PET-OMat-S (machine-learned potential) predicts that Ba₄Tl₃InAs₄ (Cm) (remark: without LO-TO splitting) has a highest zone-center phonon of 156 cm-1.
HSEsol predicts that CsLiMnTe₂ (I4̄m2) (+0.8% isotropic strain within the (001) plane) (remark: not the ground state; without LO-TO splitting) has a highest zone-center phonon of 314 cm-1.
r2SCAN gives NaBrF₂ (P6₃/mmc) (under an applied pressure of 8 GPa) (remark: without LO-TO splitting) a highest zone-center phonon of 575 cm-1.
vdW-DF-cx gives TiPdAu (I4mm) (-1.5% isotropic strain within the (110) plane) (remark: without LO-TO splitting) a highest zone-center phonon of 232 cm-1.
PET-MAD-S 1.6 (machine-learned potential) predicts that Na₃HF₂ (P3̄m1) (remark: without LO-TO splitting) has a highest zone-center phonon of 869 cm-1.
PET-OMat-S+D3(BJ) (machine-learned potential) predicts that BCl (P4₂/nmc) (remark: without LO-TO splitting) has a highest zone-center phonon of 1367 cm-1. As measured, it has a highest zone-centre phonon of 1302 cm⁻¹ (Raman and infrared spectroscopy).
r2SCAN predicts that Y₂HfN₃ (P3̄m1) (remark: without LO-TO splitting) has a highest zone-center phonon of 524 cm-1.
optB88-vdW gives α-Ti (remark: doubtful: differences from other cells or methods may come from unequal k-meshes, smearings or other settings; without LO-TO splitting) a highest zone-center phonon of 185 cm-1.
LDA gives SrCaPCl (P3m1) (remark: without LO-TO splitting) a highest zone-center phonon of 263 cm-1.
LDA gives Cu2CrS4 (P-42m) (+2% biaxial strain in the (001) plane) (remark: without LO-TO splitting) a highest zone-center phonon of 488 cm-1.
r2SCAN gives ZnCdGa4O8 (C2/m) (+2.4% shear strain between [001] and [010]) (remark: without LO-TO splitting) a highest zone-center phonon of 701 cm-1.
PBEsol predicts that ordered Hg₀.₈Zn₀.₂Se₀.₄Te₀.₆ (R3m) (remark: without LO-TO splitting) has a highest zone-center phonon of 175 cm-1.
PBEsol gives Pd₂CuSn₄ (R3̄m) (+5.4% [0001]/[11̄00] shear strain) (remark: without LO-TO splitting) a highest zone-center phonon of 222 cm-1.
LDA predicts that YGaGe2 (P4/mmm) (remark: without LO-TO splitting) has a highest zone-center phonon of 213 cm-1.
HSE06 gives SrMgZnGa₂ (I4̄m2) (remark: without LO-TO splitting) a highest zone-center phonon of 239 cm-1.
MEAM (force field) gives Ti3Pt4 (I4/mmm) (+0.8% uniaxial strain along [100]) (remark: without LO-TO splitting) a highest zone-center phonon of 318 cm-1.